According to DFT (PBEsol), Ga6Au4Rb [P-6m2, #187] has a cell volume per atom of 19.1 Å3/atom.
According to DFT (PBEsol), AlSc2Y3N6 [Cm, #8] has a cell volume per atom of 12.4 Å3/atom.
At the r2SCAN meta-GGA level, Nb5N6 [P63/mcm] (+2% biaxial strain in the (11-20) plane) shows a cell volume per atom of 11.4 Å3/atom. In experiments on unstrained Nb5N6 (P63/mcm), the volume is 11.02 Å³/atom (diffraction).
At the MEAM (force field) level, Co7Mn [Cmm2, #35] (ε_[100] = +1%, uniaxial) shows a cell volume per atom of 11.1 Å3/atom.
According to PBE+D3(BJ), Mg2BrCl3 [P-1, #2] has a cell volume per atom of 23.3 Å3/atom.
At the r²SCAN+rVV10 level, Sn2SSe [R-3m, #166] shows a cell volume per atom of 25.5 Å3/atom.
According to r2SCAN meta-GGA, RuMo2N3 [Cmc21, #36] has a cell volume per atom of 10.0 Å3/atom.
At the GFN1-xTB (tight binding) level, R8 germanium (at a pressure of 2.5 GPa) shows a cell volume per atom of 21.6 Å3/atom. As measured, Ge (Fd-3m) at ambient pressure has a volume of 22.63 Å³/atom (298 K, diffraction).